Calculated properties

AlGaPBr, 2D slab
functional: SevenNet-l3i5 (machine-learned potential)
formation energy per atom: -0.42 eV atom⁻¹

Co, (001) film, about 12 Å thick, with Fe for the outermost Co
functional: DFT-PBE
workfunction: 4.71 eV

TeSO₆ in R3̄, vanadium at the Te position, 1 in 4
functional: DFT-PBEsol
theoretical maximum gap around the Fermi energy: 1.527 eV
theoretical HOMO-LUMO gap: 0.000 eV

ordered W₀.₇₅Mo₀.₂₅O₃ in Pmm2, Ta_{W} (site 2 of 2), 1 in 6
functional: r2SCAN+rVV10
remark: doubtful: it includes the strain energy of another functional's geometry
ΔE_sub: -0.71 eV

Rb2Sn2Cl5Br in Cmmm
functional: DFT (LDA)
average electron effective mass: 0.10 m0

titanium molybdenum nitride (TiMoN) in I4₁md
functional: DFT-PBEsol
bulk modulus K: 196 GPa

Sb2Se3 in Pnma, sheet, 1 layer
functional: SevenNet-l3i5+D3(BJ) (machine-learned potential)
formation energy per atom: -0.14 eV atom⁻¹

rhodium nickel arsenide (RhNiAs) in P4/nmm
functional: DFT-PBEsol
unit-cell parameter a: 3.559 angstrom
c: 6.113 angstrom
measured: a = 3.55, c = 6.157 Å (powder X-ray diffraction)

Si₇C in P4̄3m, neutral Hᵢ, 32-atom cell, Si-rich
functional: SCAN
remark: doubtful: it includes the strain energy of another functional's geometry
defect formation energy: 0.41 eV

InAlN2 in Pmn21
functional: DFT (LDA)
V/N: 12.4 Å^3/atom

GeSSe in P3m1, 2D slab, 1 layer
functional: CHGNet 0.3.0+D3(BJ) (machine-learned potential)
cleavage energy: 0.40 J m⁻²

lithium-intercalated graphite (LiC₆), (101̄0) surface plane, 3.7 Å film
functional: optB88-vdW
remark: doubtful: it includes the strain energy of another functional's geometry
E_surf: 3.70 J m⁻²